Calculations on TiOHCl (Pmm2) with PBE yield a lattice constant a of 3.038 Å, a lattice constant b of 3.079 Å and a lattice constant c of 5.549 Å.
With PBEsol, we obtain for SnS (Pnma) a lattice constant a of 11.11 Å, a lattice constant b of 3.981 Å, a lattice constant c of 4.226 Å, a density of 5.359 g/cm³, a mean distance to the nearest neighbour of 2.625 Å and a shortest distance between two atoms of 2.625 Å. In the lab, SnS (Pnma) shows a = 11.32, b = 4.05, c = 4.242 Å (diffraction, on the paper's own axes) and a density of 5.22 g/cm³ (orthorhombic, 298 K).
Calculations on Ge₇Sn (Pmn2₁) with r2SCAN yield a lattice constant a of 4.084 Å, a lattice constant b of 13.47 Å and a lattice constant c of 7.075 Å.
With PBE, we obtain for a two-dimensional (2D) nanosheet of InS a lattice constant a of 3.908 Å and a height between the outermost atoms of 5.180 Å.
With PBE, we obtain for Si_{P} (site 1 of 3) in Ga₃Al₃P₅As (Pmm2) (1/10 substitution) a lattice constant a of 3.943 Å, a lattice constant b of 11.84 Å, a lattice constant c of 5.527 Å, a mean distance from the doped site to its 4 nearest neighbours of 2.421 Å and a change in volume per atom of 0.980 %.
With PBE, we obtain for double perovskite Cs₂AgSbCl₆ (Fm3̄m) a lattice constant a of 10.83 Å, a density of 3.699 g/cm³, a mean distance to the nearest neighbour of 2.912 Å and a mean distance from Cs to its 12 nearest neighbours of 3.830 Å. In the lab, it shows a = 10.701 Å (powder X-ray diffraction).
With PBEsol, we obtain for Nb_{Ta} (next to 2 As and 4 P) in Ta₂AsP (Imm2) (x_Nb = 10%) a lattice constant a of 3.355 Å, a lattice constant b of 3.388 Å, a lattice constant c of 11.45 Å, a mean distance from the doped site to its 6 nearest neighbours of 2.562 Å and a change in volume per atom of 0.043 %.
With PBEsol, we obtain for O_{N} (site 5 of 5) in ZrNb₅CN₅ (P3m1) (x_O = 5%) a lattice constant a of 3.001 Å, a lattice constant c of 16.52 Å, a mean distance from the doped site to its 6 nearest neighbours of 2.268 Å and a change in volume per atom of 0.045 %.
With PBEsol, we obtain for NbWGeSi₃ (Amm2) a lattice constant a of 4.609 Å, a lattice constant b of 4.604 Å and a lattice constant c of 8.074 Å.
Calculations on SnPbSi₂O₈ (Pm) with r2SCAN yield a lattice constant a of 4.446 Å, a lattice constant b of 2.989 Å, a lattice constant c of 9.307 Å, a density of 6.848 g/cm³, a mean distance to the nearest neighbour of 1.871 Å and a mean distance from Pb to its 6 nearest neighbours of 2.129 Å.
Calculations on SrAg₂AlSb (I4mm) with LDA yield a lattice constant a of 4.441 Å and a lattice constant c of 11.30 Å.
With PBEsol, we obtain for ZrTiO₄ (Pmma) a lattice constant a of 3.893 Å, a lattice constant b of 3.879 Å, a lattice constant c of 10.15 Å, a density of 4.401 g/cm³, a mean distance to the nearest neighbour of 1.982 Å and a shortest distance between two atoms of 1.938 Å. In the lab, ZrTiO4 (orthorhombic, Pbcn) shows a density of 5.15 g/cm³ (theoretical density from unit cell).
With PBEsol, we obtain for α-MoSi₂ a lattice constant a of 3.192 Å, a lattice constant c of 7.825 Å, a density of 6.338 g/cm³, a mean distance to the nearest neighbour of 2.588 Å and a shortest distance between two atoms of 2.582 Å. Measurements on it find a = 3.21, c = 7.88 Å (MoSi2 type (C11b)) and a density of 6.29 g/cm³ (X-ray density).
With LDA, we obtain for Ge substituting for Al (next to 2 Ir and 6 Rh) in IrRh2Al3 (C2/m) (1 in 12) a lattice constant a of 4.197 Å, a lattice constant b of 12.61 Å, a lattice constant c of 2.961 Å, a mean distance from the doped site to its 8 nearest neighbours of 2.550 Å and a change in volume per atom of 0.522 %.
Calculations on InGaAsSb (R3m) with PBE yield a lattice constant a of 4.387 Å and a lattice constant c of 21.47 Å.
Calculations on TiO₂ (P3₁21) with PBEsol yield a lattice constant a of 5.712 Å, a lattice constant c of 6.273 Å, a density of 2.244 g/cm³, a mean distance to the nearest neighbour of 1.808 Å and a shortest distance between two atoms of 1.808 Å. Measurements on TiO2 (phase not stated) find a density of 4.17 g/cm³.
With PBE+D3(BJ), we obtain for P_{S} in Mo₂SSeTe₂ (P3m1) (1/4 substitution) a lattice constant a of 3.350 Å, a lattice constant c of 12.83 Å, a mean distance from the doped site to its 3 nearest neighbours of 2.442 Å and a change in volume per atom of -0.919 %.
With r2SCAN, we obtain for TiPdSi₂ (P2₁/m) a lattice constant a of 4.876 Å, a lattice constant b of 3.539 Å, a lattice constant c of 6.954 Å, a density of 5.835 g/cm³, a mean distance to the nearest neighbour of 2.426 Å and a β of the conventional cell of 93.53 °.
Calculations on In_{Ti} in δ-TiN (1/16 substitution) with PBE yield a lattice constant a of 4.282 Å, a mean distance from the doped site to its 6 nearest neighbours of 2.212 Å and a change in volume per atom of 2.484 %.
Calculations on Al_{Hf} (6-fold site) in Hf₅SiN₈ (F4̄3m) (x_Al = 20%) with PBEsol yield a lattice constant a of 8.685 Å, a mean distance from the doped site to its 6 nearest neighbours of 2.123 Å and a change in volume per atom of -4.035 %.
Calculations on Cd substituting for Au in AgAuO (Cmme) (1 in 8) with PBEsol yield a lattice constant a of 6.625 Å, a lattice constant b of 7.688 Å, a lattice constant c of 4.010 Å, a mean distance from the doped site to its 2 nearest neighbours of 2.124 Å and a change in volume per atom of -1.388 %.
Calculations on Ga₃AlSb₄ (Pm) with PBE yield a lattice constant a of 10.46 Å, a lattice constant b of 4.387 Å and a lattice constant c of 10.46 Å.
Calculations on Ni_{Co} (site 2 of 2) in NbCo₂ (R3̄m) (6.25% Ni doping, +0.5% biaxial strain in the (111) plane) with PBEsol yield a lattice constant a of 4.716 Å, a lattice constant c of 11.47 Å, a mean distance from the doped site to its 6 nearest neighbours of 2.364 Å and a change in volume per atom of 0.118 %.
Calculations on In₃Al₂As₂Sb₃ (Imm2) with PBE yield a lattice constant a of 4.435 Å, a lattice constant b of 4.457 Å, a lattice constant c of 31.43 Å, a density of 4.883 g/cm³, a mean distance to the nearest neighbour of 2.671 Å and a shortest distance between two atoms of 2.568 Å.